crystal  space group  system  method  calculated band gap [eV]  lab value
GeMgN₂  P3m1  at a pressure of 8 GPa  PBEsol  0.4  GeMgN2 (Pna21): band gap = 4.28 eV (film, optical transmittance)
GaLi₂Rh  F4̄3m  -  LDA  0.0  -
IIn  Cmcm  at a pressure of 6 GPa  LDA (VWN)  0.3  -
ordered Ge₀.₅Si₀.₅O₂  P312  -  PBE0  7.0  -
Y2Al3N5  Immm  -  PBEsol  1.0  -
GeTiO4  Cmmm  -  LDA  1.1  -
BrOV  -  free-standing 2D crystal  HSE06  2.4  -
AgLiO₆Ta₂  R32  (0001)-plane biaxial strain: +3%, cell clamped out of plane  PBEsol  1.9  -
ordered ZrS₁.₅Se₀.₅  P3m1  constrained to the Sn₂S₃Se lattice  B3LYP  1.8  -
BaLaO₆Ru₂  Fm3̄m  -  HSE06  0.0  -
BaO₆SrTi₂  Cm  -  HSE03  3.2  Ba0.5Sr0.5TiO3 (alloy, Pm-3m): optical gap = 3.2 eV (film, spin-coated at 8000 rpm on Si(100), annealed 850 C, reflectance Tauc plot)
Zn2NCl  P3m1  +1% biaxial strain in the (0001) plane  LDA (VWN)  0.0  unstrained Zn2NCl (Pna21): band gap = 3.21 eV
PdW₆Zn  P4/mmm  under uniaxial strain of -2.4% in the [110] direction  RPBE  0.0  -
Cd₂HgSe₃  P3m1  -  r2SCANh  0.8  -
Ba₂GeO₆Pb  P4/mmm  -  HSE06  0.0  -
Ga4Te2SeS  P3m1  -  HSE06@PBE  0.5  -
CdClHgP  Pmm2  (010) plane strained biaxially by +2.4%  r2SCAN+rVV10  1.3  -
AlGaIn₂Sb₄  P4̄m2  (001) plane strained biaxially by +2.4%  revPBE  0.0  -
SSeSn  -  free-standing 2D crystal  HSE06  1.7  -
GeIn₂O₇Si  Cm  [010] axis strained by +2%, remaining dimensions unchanged  PBEsol  2.3  -
GeNi₃Pd₃Si₂  P6̄  -  WC  0.0  -
OPb₂S  R3̄m  -  LDA  0.0  -
Bi₂O₂Se  I4/mmm  -  GLLB-SC  1.7  -
AlN₃Sc₂  Immm  -  PBEsol  0.4  -